Simulation summary

CuAl2-type dichromium boride / r2SCAN-L / mean atomic volume 9.2 Å3/atom; vs measured: volume 9.67 Å³/atom (diffraction)
Co4Ga5Rh [P4/mmm], -1% uniaxial strain along [001] / DFT (r2SCAN) (remark: doubtful) / mean atomic volume 12.0 Å3/atom
AlCl6Sb [C2/m], -0.5% biaxial strain in the (010) plane / r2SCAN+D3(BJ) / mean atomic volume 29.1 Å3/atom
CuInNi4 [F-43m] / MACE-MPA-0 (machine-learned potential) / mean atomic volume 12.7 Å3/atom
AlNi7 [Fm-3m] / MEAM (force field) / mean atomic volume 11.3 Å3/atom
CdHgSe2 [Fd-3m] / DFT (r2SCAN) / mean atomic volume 23.4 Å3/atom
LaRu2Ga [Cmcm] / DFT (r2SCAN) / mean atomic volume 19.9 Å3/atom
Ca2InLaS4 [P2/m] / rev-vdW-DF2 / mean atomic volume 25.2 Å3/atom
chalcopyrite silver aluminium sulfide, +1% biaxial strain in the (100) plane / DFT (PBEsol) / mean atomic volume 20.9 Å3/atom; vs measured: unstrained AgAlS2 (I-42d): volume 20.80 Å³/atom (diffraction)
Na2NiO2 [Immm], -0.5% biaxial strain in the (100) plane / DFT (r2SCAN) / mean atomic volume 12.0 Å3/atom; vs measured: unstrained Na2NiO2 (Cmc21): volume 11.84 Å³/atom (diffraction)
As2C2F12N2Te4 [P2_1/c], at 4 GPa / r2SCAN+D3(BJ) / mean atomic volume 15.8 Å3/atom
Ag5Au2 [C2/m], -1% biaxial strain in the (100) plane / DFT (r2SCAN) / mean atomic volume 17.3 Å3/atom
alpha-germanium monoselenide, -1.5% uniaxial strain along [010] / rev-vdW-DF2 / mean atomic volume 23.5 Å3/atom; vs measured: unstrained GeSe (Pnma): volume 22.57 Å³/atom (diffraction)
CsScSe2 [Immm], at 8 GPa / rMS-RPBEl / mean atomic volume 29.6 Å3/atom
CoMn [Pm-3m], +1.5% uniaxial strain along [001] / MS1 / mean atomic volume 11.4 Å3/atom
Al2NiRh [Fm-3m] / DFT (PBEsol) / mean atomic volume 12.6 Å3/atom
Cd6S2SeTe3 [P3m1], -2.4% biaxial strain in the (10-10) plane / DFT (r2SCAN) / mean atomic volume 30.0 Å3/atom
Ge2Pb7Sn3 [P3m1] / DFT (r2SCAN) / mean atomic volume 37.0 Å3/atom
C8H8BrNO2 [P2_1], at 4 GPa / r2SCAN+D3(BJ)-ATM / mean atomic volume 8.7 Å3/atom; vs measured: C8H8BrNO2 (P21) at ambient pressure: volume 10.97 Å³/atom (296 K, diffraction)
marcasite-type iron diselenide / DFT (r2SCAN) / mean atomic volume 16.4 Å3/atom; vs measured: volume 16.58 Å³/atom (diffraction)
LiLuO2 [I4_1/amd], -0.75% biaxial strain in the (110) plane / DFT (PBEsol) / mean atomic volume 11.6 Å3/atom
Ni7Ge3Si [P-6m2] / hybrid DFT (HSE06) / mean atomic volume 11.8 Å3/atom
CrMn4Nb5 [P4/mmm], -1.5% biaxial strain in the (001) plane / DFT (PBEsol) / mean atomic volume 13.7 Å3/atom
AlCoMoRu [Pmmm] / DFT-LDA / mean atomic volume 12.9 Å3/atom